Computed values

Crystal; Space group; System; Theory; Remark; Result; experiment
Ru4AlSi3; #123; -; r2SCAN meta-GGA; -; net moment 0.0 μB/atom; -
Rh3Al2Sn(001) surface; #123; -; RPBE; -; adsorption energy of CO by RPBE -0.01 eV; -
Zr3Ta2Ga3C; #193; -; r2SCAN meta-GGA; -; bulk modulus 159 GPa; -
CuAlSi2P4; #82; -; the study of doping limits (r2SCAN, against HSE06's band edges); -; "p-type doping limit above the valence-band top 0.33 eV; n-type doping limit below the conduction-band bottom 0.01 eV"; -
LiCaLuMg3N4; Pc; -; r2SCAN meta-GGA; -; energy of formation -1.1 eV/atom; -
Li3FeN2; #72; -; r2SCAN meta-GGA; -; volume 9 Å³/atom; -
Na3MoO5; #138; -; r2SCAN+U; -; "density 2.97 g/cm³; energy above competing phases 113 meV/atom"; -
NbBr2; #87; -; optB86b-vdW; -; volume 29 Å³/atom; -
Pt2NiAl; #123; -; r2SCAN+rVV10; -; volume 13 Å³/atom; -
NH4CdCl3-type RbSnI3; -; -; DD-r2SCANH with spin-orbit coupling; -; excess of the least direct gap over the band gap by DD-r2SCANH 0.00 eV; -
La4PdGa12(510) surface; #229; -; r2SCAN meta-GGA; -; surface energy 1.0 J/m2; -
ZnVF7; Imma; -; r2SCAN+rVV10; -; volume 13 Å³/atom; -
CeThO4; P-3m1; -; r2SCAN+rVV10; -; computed band gap 1.8 eV; -
WTeS; #58; elements: metals; r2SCAN+rVV10; -; energy of the cheapest swap of two unlike atoms 7.73 eV; -
CaIrO3; #14; no spin; r2SCAN meta-GGA; -; computed band gap 0.6 eV; CaIrO3 (post-perovskite, Cmcm): band gap = 0.34 eV (resistivity)
GaTi15O32; #6; -; r2SCAN+U; -; energy of formation -3.2 eV/atom; -
Fe7Co2; P-3m1; -; r2SCAN meta-GGA; -; net moment 2.5 μB/atom; -
VF2; #164; -; r2SCAN+U+rVV10; -; energy of formation -2.9 eV/atom; -
Cs4ZnSe3(210) surface; #198; -; r2SCAN+rVV10; perhaps lowered by a distortion; surface energy 0.4 J/m2; -
LaScCCl2; #11; -; r2SCAN meta-GGA; -; "shear modulus 16 GPa; Young's modulus 40 GPa"; -
TlAgZn14S16; Imm2; -; r2SCANh; -; computed band gap 1.6 eV; -
Ca2Fe6O11; R32; -; r2SCAN+U; -; bulk modulus 154 GPa; -
ordered MgTe0.2Se0.6S0.2; #8; -; HSE06+D3; -; "computed least direct gap 1.94 eV; computed band gap with spin-orbit coupling 1.76 eV; density 4.33 g/cm³; energy above competing phases 36 meV/atom"; -
In4Se3(010) surface; #58; -; r2SCAN meta-GGA; on (010), next to In; "barrier to splitting gaseous H2 in r2SCAN 1.32 eV; energy of H2's fragments side by side in r2SCAN 0.64 eV; transition-state energy for splitting H2 in r2SCAN 1.32 eV"; -
Ta4Ag; C2/m; -; r2SCAN meta-GGA; with spin-orbit coupling; energy above competing phases 41 meV/atom; -
Na2O; Fm-3m; element: Na, temperature: 600, vacancies: 2; PET-MAD corrected by r2SCAN, by classical dynamics; -; "log10 of Na's tracer diffusion coefficient (or its upper limit) at 600 K with 2% of its sites empty, in dynamics under a potential corrected by DFT -6.47 cm²/s; log ionic conductivity of Na (or its upper limit) at 600 K with 2% of its sites empty -1.07 log₁₀ of S/cm; activation energy of Na's diffusion with 2% of its sites empty, in dynamics under a potential corrected by DFT 0.24 eV"; -
Bi3O2SeSI; P4nc; -; r2SCAN+rVV10; -; volume 24 Å³/atom; -
OsC3O3Cl2; #144; -; PBE0; -; computed band gap 5.3 eV; -
Cu3Sc2IrO6; #12; -; r2SCAN+U; -; "shear modulus 34 GPa; Young's modulus 96 GPa"; -
Cr4O3(AsO4)2; P-1; -; HSE06 hybrid DFT; -; computed least direct gap 3.40 eV; -
SrCa3Y2Hf8Cu3Te6; #139; -; r2SCAN meta-GGA; -; bulk modulus 64 GPa; -
Mg5Tl2In12Si5Sb4P20; C2; -; r2SCAN meta-GGA; -; volume 25 Å³/atom; -